| crystal | space group | case | method | result | expt. |
|---|---|---|---|---|---|
| WSeTe | P-6m2 | - | optB88-vdW | theoretical largest spacing between adjacent energy levels near the Fermi level 0.410 eV; theoretical E_LUMO − E_HOMO 0.410 eV | - |
| CdZnTe2 | P3m1 | - | DFT-PBEsol | theoretical largest spacing between adjacent energy levels near the Fermi level 0.709 eV; theoretical E_LUMO − E_HOMO 0.709 eV | - |
| WS₂ | - | two-dimensional crystal, biaxially strained in-plane by +1.2% | HSEsol | theoretical largest spacing between adjacent energy levels near the Fermi level 2.349 eV; theoretical E_LUMO − E_HOMO 2.349 eV | - |
| ordered W₀.₅Mo₀.₅Te₂ | P6̄m2, hexagonal | neutral Te vacancy (next to 3 W), 24-atom host supercell | HSE06@PBE | theoretical largest spacing between adjacent energy levels near the Fermi level 0.663 eV; theoretical E_LUMO − E_HOMO 0.663 eV | - |
| ordered Sn₀.₇₅Ge₀.₂₅O₂ | Pmmm, orthorhombic | neutral O vacancy (site 3 of 4), 24-atom host supercell | DFT-r2SCAN | theoretical largest spacing between adjacent energy levels near the Fermi level 1.168 eV; theoretical E_LUMO − E_HOMO 1.168 eV | - |
| ordered Na₀.₅Li₀.₅NbO₃ | R3, rhombohedral | Cl incorporated on the O sublattice (site 1 of 2), 1/24 substitution | PBEsol0 | theoretical largest spacing between adjacent energy levels near the Fermi level 3.386 eV; theoretical E_LUMO − E_HOMO 2.349 eV; total spin moment m_s of the cell 1 μB; maximum site-projected spin moment 0.224 μB | - |
| ordered W₀.₂₅Mo₀.₇₅Se₁.₇₅Te₀.₂₅ | P1, triclinic | - | HSE06@PBE | theoretical largest spacing between adjacent energy levels near the Fermi level 1.167 eV; theoretical E_LUMO − E_HOMO 1.167 eV | - |
| Sn₃N₄ | P31c, trigonal | - | DFT-HSE06 | theoretical largest spacing between adjacent energy levels near the Fermi level 1.544 eV; theoretical E_LUMO − E_HOMO 1.544 eV | Sn3N4 (γ, spinel, Fd-3m): band gap = 1.55 eV |
| MgF₂ | P3₁21, trigonal | - | DFT-PBE | theoretical largest spacing between adjacent energy levels near the Fermi level 6.494 eV; theoretical E_LUMO − E_HOMO 6.494 eV | MgF2 (P42/mnm): band gap = 12.4 eV (reflectance) |
| ordered In₀.₅Al₀.₅N | P3m1, trigonal | - | r²SCAN0 | theoretical largest spacing between adjacent energy levels near the Fermi level 2.749 eV; theoretical E_LUMO − E_HOMO 2.749 eV | In0.5Al0.5N (alloy, wurtzite, P63mc): optical gap = 2.56 eV (film, sputtered on sapphire, degenerate n-type 10^20-10^21 cm-3, Burstein-Moss shifted) |
| MgSn₂SSe₂ | P3̄m1, trigonal | - | DFT-r2SCAN | theoretical largest spacing between adjacent energy levels near the Fermi level 0.207 eV; theoretical E_LUMO − E_HOMO 0.207 eV | - |
| Sc3In2N5 | C2/m | - | SCAN | theoretical largest spacing between adjacent energy levels near the Fermi level 1.829 eV; theoretical E_LUMO − E_HOMO 1.829 eV | - |
| CaPdBr₆ | R3̄, rhombohedral | Ir incorporated on the Pd sublattice, 1/4 substitution | DFT-PBEsol | theoretical largest spacing between adjacent energy levels near the Fermi level 0.416 eV; theoretical E_LUMO − E_HOMO 0.000 eV | - |
| ordered Ge₁.₅Si₁.₅N₄ | P6̄, hexagonal | O incorporated on the N sublattice (next to 3 Si), 1/16 substitution | PBE+D3(BJ) | theoretical largest spacing between adjacent energy levels near the Fermi level 2.512 eV; theoretical E_LUMO − E_HOMO 0.000 eV | - |
| RbScO₂ | P6₃/mmc, hexagonal | Ca incorporated on the Sc sublattice, 12.5% Ca doping, -4.5% biaxial strain in the (0001) plane | DFT-PBE | theoretical largest spacing between adjacent energy levels near the Fermi level 3.316 eV; theoretical E_LUMO − E_HOMO 0.000 eV | - |
| 4H-SiC | - | N incorporated on the C sublattice (site 2 of 2), x_N = 2.78% | DFT (LDA) | theoretical largest spacing between adjacent energy levels near the Fermi level 2.147 eV; theoretical E_LUMO − E_HOMO 0.000 eV | undoped SiC (4H, P63mc): band gap = 3.3 eV (approximate) |